Simulation summary

When CoFe [Pm-3m] is calculated with DFT-PBEsol, the volume per atom is 10.9 A^3/atom. As measured, it has a volume of 11.66 Å³/atom (diffraction).
We ran MACE-MPA-0 (machine-learned potential) on orthorhombic TaNbAsP [Imm2] and found that its volume per atom is 16.5 A^3/atom.
When tetragonal Pt2Cd3InZn2 [I4mm] is calculated with DFT-PBEsol, the volume per atom is 17.5 A^3/atom.
We ran DFT-PBE on monoclinic ordered Zr0.5Ti0.5O2 [P2/c] and found that its volume per atom is 13.2 A^3/atom.
We ran MACE-MPA-0+D3(BJ) (machine-learned potential) on cubic ordered Sc0.25Al0.75N [Pm-3m] and found that its volume per atom is 9.2 A^3/atom.
We ran DFT-PBEsol on tetragonal Li4WO4 [I4/m] and found that its volume per atom is 10.2 A^3/atom.
We ran DFT-r2SCAN on monoclinic InGaBAlP4 [Pm] and found that its volume per atom is 19.2 A^3/atom.
We ran PBE+D3(BJ) on tetragonal FeTe and found that its volume per atom is 20.4 A^3/atom. Experiment gives FeTe (P63/mmc) a volume of 17.67 Å³/atom (diffraction).
We ran DFT-PBE on In2SbAs [P-4m2] and found that its volume per atom is 32.7 A^3/atom.
We ran rev-vdW-DF2 on rhombohedral CoO8I2 [R-3] and found that its volume per atom is 14.4 A^3/atom.
When trigonal SnGeSi2O8 [P3] is calculated with rigid-ion Morse (force field), the volume per atom is 19.1 A^3/atom.
When orthorhombic In3PAsSb [Imm2] is calculated with PET-OMAD-S (machine-learned potential), the volume per atom is 29.2 A^3/atom.